Simulation summary

trigonal Al2B2N2AsP (P3m1, No. 156), 3 + 3 superlattice / GGA-PBE / formation energy per atom -0.63 eV atom⁻¹
monoclinic HfTiCN (Pm, No. 6), 2 + 2 superlattice / WC / formation energy per atom -1.58 eV atom⁻¹
trigonal Mg2AuAgZnCd (P3m1, No. 156), 2 + 2 superlattice / MACE-MPA-0 (machine-learned potential) / formation energy per atom -0.22 eV atom⁻¹
InBSb2 (P-4m2) / r²SCAN / formation energy per atom 0.31 eV atom⁻¹
monoclinic YGaSc4N6 (P2/m, No. 10), 1 + 1 superlattice / GGA-PBE / formation energy per atom -1.51 eV atom⁻¹
hexagonal Sc2In (P6_3/mmc, No. 194) / vdW-DF2 (remark: doubtful: it includes the strain energy of another functional's geometry) / formation energy per atom -0.24 eV atom⁻¹
triclinic Pd4BiAs2PBr4 (P1, No. 1), 1 + 1 superlattice / GGA-PBE / formation energy per atom -0.21 eV atom⁻¹
MnP-type platinum monogermanide / optB88-vdW / formation energy per atom -0.38 eV atom⁻¹ [experiment: formation enthalpy = -90.79 kJ/mol (direct synthesis calorimetry)]
SrGe2 (P6/mmm) / LDA / formation energy per atom -0.50 eV atom⁻¹
hexagonal TaWSe4 (P-6m2, No. 187) / LDA (remark: doubtful: it includes the strain energy of another functional's geometry) / formation energy per atom -0.69 eV atom⁻¹
LiAlPBr (P63mc) / GGA-PBE (remark: doubtful: it includes the strain energy of another functional's geometry) / formation energy per atom -0.23 eV atom⁻¹
Sr2Ca2As2O (Cmm2), 2 + 2 superlattice / r²SCAN / formation energy per atom -1.89 eV atom⁻¹
tetragonal ZrNbHfCN2 (P4/mmm, No. 123), 1 + 1 superlattice / PET-OMat-S (machine-learned potential) / formation energy per atom -1.29 eV atom⁻¹
tetragonal La2BiO2 (I4/mmm, No. 139) / MS2 (remark: doubtful: it includes the strain energy of another functional's geometry) / formation energy per atom -2.83 eV atom⁻¹
TaNbTiCN2 (Pm), 1 + 1 superlattice / GGA-PBEsol / formation energy per atom -1.01 eV atom⁻¹
tetragonal Pb4GeCSn2 (P-4m2, No. 115), 2 + 2 superlattice / GGA-PBEsol / formation energy per atom 0.68 eV atom⁻¹
hexagonal FeNiSeTe (P-6m2, No. 187), 2 + 2 superlattice / PET-OMat-S (machine-learned potential) / formation energy per atom -0.07 eV atom⁻¹
orthorhombic HfZrNb2N4 (Pmc2_1, No. 26), 2 + 2 superlattice / GGA-PBE / formation energy per atom -1.39 eV atom⁻¹
orthorhombic HfTiZr2N4 (Pmm2, No. 25), 2 + 2 superlattice / GGA-PBEsol / formation energy per atom -1.88 eV atom⁻¹
monoclinic HfZrS2Se2 (Pm, No. 6) / GGA-PBEsol (remark: doubtful: it includes the strain energy of another functional's geometry) / formation energy per atom -1.52 eV atom⁻¹
tetragonal In2PAs (P-4m2, No. 115) / PBEsol+D3 / formation energy per atom -0.19 eV atom⁻¹
orthorhombic La2Pt2SiGe (Pmm2, No. 25), 2 + 2 superlattice / GGA-PBE / formation energy per atom -1.13 eV atom⁻¹
cubic SrTaO3 / GGA-PBE (remark: doubtful: it includes the strain energy of another functional's geometry) / formation energy per atom -2.83 eV atom⁻¹
In2Al2SbAsP2 (Pmm2), 2 + 2 superlattice / TPSS (remark: doubtful: it includes the strain energy of another functional's geometry) / formation energy per atom -0.27 eV atom⁻¹
tetragonal Sr2Pd4As2SbP (P4mm, No. 99), 1 + 1 superlattice / MACE-MPA-0 (machine-learned potential) / formation energy per atom -0.77 eV atom⁻¹
orthorhombic W2TiRuIr4 (Pmm2, No. 25), 2 + 2 superlattice / GGA-PBEsol / formation energy per atom -0.39 eV atom⁻¹
rhombohedral In2PSb (R3m, No. 160) / AM05 / formation energy per atom -0.11 eV atom⁻¹
orthorhombic CoPt2Ni (Pmmm, No. 47) / GGA-PBEsol / formation energy per atom -0.09 eV atom⁻¹
monoclinic ScVAlAs (Pm, No. 6) / SCAN (remark: doubtful: it includes the strain energy of another functional's geometry) / formation energy per atom -0.44 eV atom⁻¹
monoclinic Rb2Li2SeS (P2_1/m, No. 11), 2 + 2 superlattice / PBE+D3(BJ) (remark: doubtful: it includes the strain energy of another functional's geometry) / formation energy per atom -1.28 eV atom⁻¹
orthorhombic YNiIr (Imma, No. 74), 1 + 1 superlattice / GGA-PBE (remark: doubtful: it includes the strain energy of another functional's geometry) / formation energy per atom -0.63 eV atom⁻¹
CdHg2Se3 (C2) / MACE-MPA-0 (machine-learned potential) (remark: doubtful: it relaxed to a cell whose proportions differ from the given one's by over 8%) / formation energy per atom -0.31 eV atom⁻¹